First-principles data

Formula, Symmetry, lab value, Functional, Average volume per atom [Å³ per atom]
Cu2GeSe3, Cc, "volume 21.48 Å³/atom (293 K, diffraction)", DFT-r2SCAN, 21.5
In5P4As, Imm2, -, MACE-MPA-0 (machine-learned potential), 27.2
ordered Mg0.25Zn0.75O, Cm, -, MACE-MPA-0 (machine-learned potential), 12.3
ordered Hf1.5Ti1.5CrN4, Immm, -, DFT-r2SCAN, 10.3
AgInS2, Ama2, AgInS2 (R-3m): volume 19.76 Å³/atom (diffraction), DFT-PBEsol, 23.9
Sn3PbSi4C5Ge3, Pm, -, MACE-MPA-0 (machine-learned potential), 17.5
CaWO4, I41/amd, "CaWO4 (I41/a): volume 13.02 Å³/atom (298 K, diffraction)", DFT-PBE, 15.6
ordered Si0.875Ge0.125, R3, -, DFT-PBE, 18.9
SrPd2As2, I4/mmm, -, SevenNet-0 (machine-learned potential), 20.5
HfTa3Se8, Pmmm, -, MACE-MPA-0 (machine-learned potential), 24.3
ScGaAl2P4, P4/mmm, -, DFT-r2SCAN, 17.0
ordered In0.8Al0.2P0.6As0.4, Cm, -, DFT (LDA), 24.8
ordered YSc0.5In0.5N2, R3m, -, MACE-MPA-0 (machine-learned potential), 13.5
orthorhombic FeB4, -, volume 7.28 Å³/atom (diffraction), DFT-PBEsol, 7.0
α-SnSe, Pnma, SnSe (Fm-3m): volume 27.27 Å³/atom (diffraction), rev-vdW-DF2, 27.4
CaSb2, P21/m, -, DFT-PBE, 28.7
TiNbNi2Al4, Pmm2, -, DFT-PBE, 14.7
Cu3Al4, C2/m, -, MACE-MPA-0 (machine-learned potential), 14.0
ordered In0.25Ga0.25Al0.5As0.5Sb0.5, Fmm2, -, PET-OMat-S (machine-learned potential), 28.2
PtCuAl4, I422, -, EAM (force field), 16.2
Ta3Hf2C5, Cm, -, DFT-PBEsol, 11.9
CsPbBr3, Amm2, CsPbBr3 (Pnma): volume 39.83 Å³/atom (diffraction), DFT-PBEsol, 39.2
ordered In0.25Ga0.25Al0.5Sb, Cm, -, DFT-r2SCAN, 30.7
HfSn3S8, C2/m, -, PBE+D3(BJ), 22.4